r²SCAN predicts that AlF3 in Im-3 (temperature: 300, grain: 20) has a lattice thermal conductivity in its best direction at 300 K by the Boltzmann equation in r2SCAN of 15.19 W/(m K), a mean lattice thermal conductivity with one isotope of each element at 300 K by the Boltzmann equation in r2SCAN of 15.19 W/(m K), a share of the heat-carrying phonons' scattering that is by four-phonon collisions at 300 K by the Boltzmann equation in r2SCAN of 6.3 %, a free path beyond which half of the heat is carried at 300 K by the Boltzmann equation in r2SCAN of 9.5 nm, a lattice thermal conductivity along a at 300 K by the Boltzmann equation in r2SCAN of 15.19 W/(m K) and a lattice thermal conductivity along b at 300 K by the Boltzmann equation in r2SCAN of 15.19 W/(m K). Experiment gives AlF3 (phase not stated) a thermal conductivity of 0.31 W/(m K) (cross-plane, 0.194-0.544 um film on sapphire).

r²SCAN gives IrTeSe in Pnma (temperature: 300) a lattice thermal conductivity in its best direction at 300 K by the Boltzmann equation in r2SCAN of 25.92 W/(m K), a mean lattice thermal conductivity with one isotope of each element at 300 K by the Boltzmann equation in r2SCAN of 15.39 W/(m K), a share of the heat-carrying phonons' scattering that is by four-phonon collisions at 300 K by the Boltzmann equation in r2SCAN of 2.8 %, a free path beyond which half of the heat is carried at 300 K by the Boltzmann equation in r2SCAN of 94.8 nm, a lattice thermal conductivity along a at 300 K by the Boltzmann equation in r2SCAN of 7.93 W/(m K) and a lattice thermal conductivity along b at 300 K by the Boltzmann equation in r2SCAN of 25.92 W/(m K).

r²SCAN predicts that NbSiO4 in I41/amd (temperature: 300) (remark: without scattering by spins) has a lattice thermal conductivity in its best direction at 300 K by the Boltzmann equation in r2SCAN of 27.90 W/(m K), a mean lattice thermal conductivity with one isotope of each element at 300 K by the Boltzmann equation in r2SCAN of 21.25 W/(m K), a lattice thermal conductivity along a at 300 K by the Boltzmann equation in r2SCAN of 17.84 W/(m K), a lattice thermal conductivity along b at 300 K by the Boltzmann equation in r2SCAN of 17.84 W/(m K) and a lattice thermal conductivity along c at 300 K by the Boltzmann equation in r2SCAN of 27.90 W/(m K).

r²SCAN predicts that orthorhombic PbPdTi in #42 (temperature: 300) has a lattice thermal conductivity in its best direction at 300 K by the Boltzmann equation in r2SCAN of 1.77 W/(m K), a mean lattice thermal conductivity with one isotope of each element at 300 K by the Boltzmann equation in r2SCAN of 1.66 W/(m K), a share of the heat-carrying phonons' scattering that is by four-phonon collisions at 300 K by the Boltzmann equation in r2SCAN of 12.5 %, a free path beyond which half of the heat is carried at 300 K by the Boltzmann equation in r2SCAN of 81.0 nm, a lattice thermal conductivity along a at 300 K by the Boltzmann equation in r2SCAN of 1.63 W/(m K) and a lattice thermal conductivity along b at 300 K by the Boltzmann equation in r2SCAN of 1.56 W/(m K).

r²SCAN predicts that CuAu-ordered copper indium sulfide has a lattice thermal conductivity in its best direction at 300 K by the Boltzmann equation in r2SCAN of 10.00 W/(m K).

r2SCAN+rVV10 gives monoclinic AsCs₃Te₃ in #11 a lattice thermal conductivity in its best direction at 300 K by the Boltzmann equation in r2SCAN of 0.41 W/(m K).

r2SCAN+rVV10 gives alpha-magnesium silver antimonide (temperature: 300) a lattice thermal conductivity in its best direction at 300 K by the Boltzmann equation in r2SCAN of 0.57 W/(m K), a mean lattice thermal conductivity with one isotope of each element at 300 K by the Boltzmann equation in r2SCAN of 0.55 W/(m K), a share of the heat-carrying phonons' scattering that is by four-phonon collisions at 300 K by the Boltzmann equation in r2SCAN of 23.0 %, a free path beyond which half of the heat is carried at 300 K by the Boltzmann equation in r2SCAN of 9.6 nm, a lattice thermal conductivity along a at 300 K by the Boltzmann equation in r2SCAN of 0.53 W/(m K) and a lattice thermal conductivity along b at 300 K by the Boltzmann equation in r2SCAN of 0.53 W/(m K). Experimentally, it has a thermal conductivity of 0.85 W/(m K) (300 K, less the electrons' part, fit to measured lattice thermal conductivity).

r²SCAN predicts that orthorhombic HfO₈Sn₃ in #47 (temperature: 300) has a lattice thermal conductivity in its best direction at 300 K by the Boltzmann equation in r2SCAN of 44.30 W/(m K), a mean lattice thermal conductivity with one isotope of each element at 300 K by the Boltzmann equation in r2SCAN of 32.73 W/(m K), a share of the heat-carrying phonons' scattering that is by four-phonon collisions at 300 K by the Boltzmann equation in r2SCAN of 4.0 %, a free path beyond which half of the heat is carried at 300 K by the Boltzmann equation in r2SCAN of 65.3 nm, a lattice thermal conductivity along a at 300 K by the Boltzmann equation in r2SCAN of 24.80 W/(m K) and a lattice thermal conductivity along b at 300 K by the Boltzmann equation in r2SCAN of 26.05 W/(m K).

r2SCAN+rVV10 predicts that zinc-blende cadmium telluride (temperature: 300) has a lattice thermal conductivity in its best direction at 300 K by the Boltzmann equation in r2SCAN of 5.60 W/(m K), a mean lattice thermal conductivity with one isotope of each element at 300 K by the Boltzmann equation in r2SCAN of 5.74 W/(m K), a share of the heat-carrying phonons' scattering that is by four-phonon collisions at 300 K by the Boltzmann equation in r2SCAN of 35.0 %, a free path beyond which half of the heat is carried at 300 K by the Boltzmann equation in r2SCAN of 165.0 nm, a lattice thermal conductivity along a at 300 K by the Boltzmann equation in r2SCAN of 5.60 W/(m K) and a lattice thermal conductivity along b at 300 K by the Boltzmann equation in r2SCAN of 5.60 W/(m K). In the lab, it shows a thermal conductivity of 5.85 W/(m K) (sphalerite, 300 K).

r²SCAN predicts that MgZnAl4S8 in F-43m (temperature: 300) has a lattice thermal conductivity in its best direction at 300 K by the Boltzmann equation in r2SCAN of 9.73 W/(m K), a mean lattice thermal conductivity with one isotope of each element at 300 K by the Boltzmann equation in r2SCAN of 9.85 W/(m K), a share of the heat-carrying phonons' scattering that is by four-phonon collisions at 300 K by the Boltzmann equation in r2SCAN of 3.8 %, a free path beyond which half of the heat is carried at 300 K by the Boltzmann equation in r2SCAN of 95.9 nm, a lattice thermal conductivity along a at 300 K by the Boltzmann equation in r2SCAN of 9.73 W/(m K) and a lattice thermal conductivity along b at 300 K by the Boltzmann equation in r2SCAN of 9.73 W/(m K).

r²SCAN predicts that orthorhombic LaNdO₇Zr₂ in #74 (temperature: 300) has a lattice thermal conductivity in its best direction at 300 K by the Boltzmann equation in r2SCAN of 1.45 W/(m K), a mean lattice thermal conductivity with one isotope of each element at 300 K by the Boltzmann equation in r2SCAN of 1.36 W/(m K), a share of the heat-carrying phonons' scattering that is by four-phonon collisions at 300 K by the Boltzmann equation in r2SCAN of 21.6 %, a free path beyond which half of the heat is carried at 300 K by the Boltzmann equation in r2SCAN of 2.2 nm, a lattice thermal conductivity along a at 300 K by the Boltzmann equation in r2SCAN of 1.30 W/(m K) and a lattice thermal conductivity along b at 300 K by the Boltzmann equation in r2SCAN of 1.45 W/(m K).

r²SCAN gives tetragonal CoCuHf₂Sn₂ in #122 (temperature: 300) a lattice thermal conductivity in its best direction at 300 K by the Boltzmann equation in r2SCAN of 12.09 W/(m K), a mean lattice thermal conductivity with one isotope of each element at 300 K by the Boltzmann equation in r2SCAN of 12.24 W/(m K), a share of the heat-carrying phonons' scattering that is by four-phonon collisions at 300 K by the Boltzmann equation in r2SCAN of 2.8 %, a free path beyond which half of the heat is carried at 300 K by the Boltzmann equation in r2SCAN of 91.0 nm, a lattice thermal conductivity along a at 300 K by the Boltzmann equation in r2SCAN of 11.95 W/(m K) and a lattice thermal conductivity along b at 300 K by the Boltzmann equation in r2SCAN of 11.95 W/(m K).